DFT results

Calculations on InLiO [P4/mmm] (at 2.5 GPa) with DFT (PBEsol) (remark: without LO-TO splitting) yield a highest phonon wavenumber at q = 0 (without LO–TO splitting) of 373 cm⁻¹.

With PET-OMAD-S (machine-learned potential), we obtain for HfMoSi4 [Cmme] an average volume per atom of 14.6 Å³ per atom.

Calculations on AuCu5Sn6 [P-3m1] with DFT (PBEsol) yield a bulk modulus B of 95 GPa.

Calculations on ordered Sn0.75Si0.25S0.5Se1.5 [P-3m1] (same cell size and shape as Sn3GeS2Se6) with HSE06 hybrid DFT yield a calculated direct gap Eg,dir of 1.464 eV.

Calculations on BaPbO3 [Imma] with DFT (PBE) yield a length of lattice vector a of 6.132 Å, a lattice parameter b of 8.678 Å, a c of 6.218 Å, a crystal density of 7.879 g/cm^3 and a mean distance to the closest neighbouring atom of 2.312 Å. When it is measured, a = 6.007, b = 8.476, c = 6.063 Å (diffraction, on the paper's own axes). When BaPbO3 (perovskite, Pm-3m) is measured, the density is 8.3 g/cm³.

With PBE+D3(BJ), we obtain for TiSnS4 [P3m1] a length of lattice vector a of 3.531 Å, a c of 11.48 Å, a crystal density of 3.949 g/cm^3 and a mean distance to the closest neighbouring atom of 2.497 Å.

Calculations on Sb4Bi3I3 [C2/m] with DFT (PBEsol) yield an average volume per atom of 35.8 Å³ per atom.

Calculations on Sn2ZrTe3S2Se [P3m1] with PBE+D3(BJ) yield an average volume per atom of 26.6 Å³ per atom.